Computed values

Calculations on TiTaNiCu2 (P4/nmm) with DFT-PBEsol yield a calculated band gap of 0.00 eV.
With DFT (r2SCAN), we obtain for Hf4GaS8 (F-43m) a lattice constant a of 10.40 Å, a density of 6.146 g/cm³ and a mean distance to the nearest neighbour of 2.458 Å.
Calculations on stannite Cu2CdGeSe4 (I-42m) (+2.4% uniaxial strain along [110], other dimensions held) with hybrid DFT (HSE06) yield a calculated band gap of 0.77 eV. In experiments on unstrained Cu2CdGeSe4 (α, stannite type, I-42m), the band gap is 1.2 eV.
With HSE06+D3(BJ), we obtain for V2Ti2S5Se3 (#6) a calculated band gap of 0.00 eV.
Calculations on ordered AlP0.2Sb0.8 (#160) (+0.5% (0001) biaxial strain) with DFT (LDA) (remark: doubtful: the gap is so narrow that the bands may be inverted) yield a hole mass (harmonic mean over directions) of 0.190 m_e.
With PET-MAD-S 1.6 (machine-learned potential), we obtain for Al6N3As2Sb (Cm) a shear modulus (Hill average) of 57.23 GPa, a Young's modulus (Hill average) of 145.6 GPa, a Poisson's ratio (Hill average) of 0.272, a longitudinal speed of sound in a polycrystal of 6.739 km/s, a transverse speed of sound in a polycrystal of 3.772 km/s and an elastic Debye temperature of 492.4 K.
With DFT-PBEsol, we obtain for Li2CdSnS4 (#121) a volume of 22.2 Å³ per atom. Experimentally, Li2CdSnS4 (Pmn21) has a volume of 22.48 Å³/atom (296 K, diffraction).
With DFT-PBEsol, we obtain for ZrNi2In5 (#139) (+1% (001) biaxial strain) a density of states within about 0.2 eV of the Fermi level of 0.373 states/eV per atom, an energy relative to the unstrained cell of 1.772 meV/atom and a mean in-plane stress, positive in tension of 1.525 GPa.
With hybrid DFT (HSE06), we obtain for Ta4Cr2C3 (P3m1) a volume of 12.3 Å³ per atom.
Calculations on Na3VSSe3 (R3m) (on the lattice of Ag3VSSe3) with hybrid DFT (HSE06) yield a calculated band gap of 2.50 eV.
With DFT (r2SCAN), we obtain for MnGa2BiO8 (#65) a volume of 10.6 Å³ per atom.
With PET-OMAD-S (machine-learned potential), we obtain for NaLi2LaBi2 (#164) a volume of 25.3 Å³ per atom.
Calculations on YSb2 (#129) with rMS-RPBEl yield a density of states within about 0.4 eV of the Fermi level of 0.540 states/eV per atom.
Calculations on Ba2GeTe3 (#164) with rSCAN (remark: doubtful: it includes the strain energy of another functional's geometry) yield an energy of formation of -1.27 eV per atom.
With rVV10, we obtain for CCl3F3Si (C2/m) (at 6 GPa) a lowest optical phonon at the zone centre (negative if imaginary) of -29.76 cm⁻¹.
With rev-vdW-DF2, we obtain for ZrNbMo2S8 (#187) a volume of 19.2 Å³ per atom.